{"compound": "trigonal ordered Cd0.5Zn0.5S", "space_group": "P3m1", "system": "-1% biaxial strain in the (0001) plane", "method": "WC", "energy relative to the unstrained cell [meV/atom]": 1.760, "mean in-plane stress, positive in tension [GPa]": -1.165}
{"compound": "PtAg3", "space_group": "Pnnm", "method": "GGA-PBE", "volume [Å³ per atom]": 17}
{"compound": "Sb2O3", "system": "sheet", "method": "PBEsol+D3(BJ)", "remark": "doubtful: it includes the strain energy of another functional's geometry", "formation energy [eV per atom]": -1.2}
{"compound": "Ba2BiTaO6", "space_group": "P4/mmm", "system": "at 2.5 GPa", "method": "r²SCAN", "volume [Å³ per atom]": 16}
{"compound": "rhombohedral ordered Si0.5Ge0.5", "space_group": "R-3m", "system": "-1% biaxial strain in the (11-20) plane", "method": "GGA-PBEsol", "volume [Å³ per atom]": 21}
{"compound": "Mg2SeS", "space_group": "P-4m2", "method": "GGA-PBEsol", "elastic constant C33 [GPa]": 63.51, "elastic constant C44 [GPa]": 24.39, "Poisson's ratio (Hill average)": 0.358, "longitudinal speed of sound in a polycrystal [km/s]": 5.221, "transverse speed of sound in a polycrystal [km/s]": 2.453, "elastic Debye temperature [K]": 283.9}
{"compound": "orthorhombic ordered CdSe0.6Te0.4", "space_group": "Imm2", "system": "+2.25% shear strain between [100] and [001]", "method": "GGA-PBE", "theoretical band gap [eV]": 0.2, "lab value": "CdSe0.6Te0.4 (hexagonal, P63mc): band gap = 1.55 eV (film, optical absorption)"}
{"compound": "monoclinic InGa3AlSbAs4", "space_group": "Cm", "method": "MACE-MPA-0 (machine-learned potential)", "remark": "without LO-TO splitting", "highest zone-center phonon frequency [cm⁻¹]": 324}
{"compound": "rhombohedral HgMg4S3Se2", "space_group": "R3m", "method": "GGA-PBEsol", "mean electron effective mass [electron masses]": 0.14}
{"compound": "alpha-Sr2CrO4", "space_group": "I4/mmm", "method": "GGA-PBE", "density of states within about 0.2 eV of the Fermi level [states/eV per atom]": 0.404, "spin polarisation near the Fermi level [%]": 98.34, "largest spin moment on one atom [μB]": 1.852}
{"compound": "trigonal AgNi2Al", "space_group": "P3m1", "system": "-3.6% biaxial strain in the (10-10) plane", "method": "GGA-PBE", "net magnetic moment [μB per atom]": 0.1}
{"compound": "hexagonal InS", "space_group": "P63/mmc", "system": "started as NiAs type", "method": "rev-vdW-DF2", "remark": "doubtful: it includes the strain energy of another functional's geometry", "energy relative to the P63/mmc structure [meV/atom]": 108.5}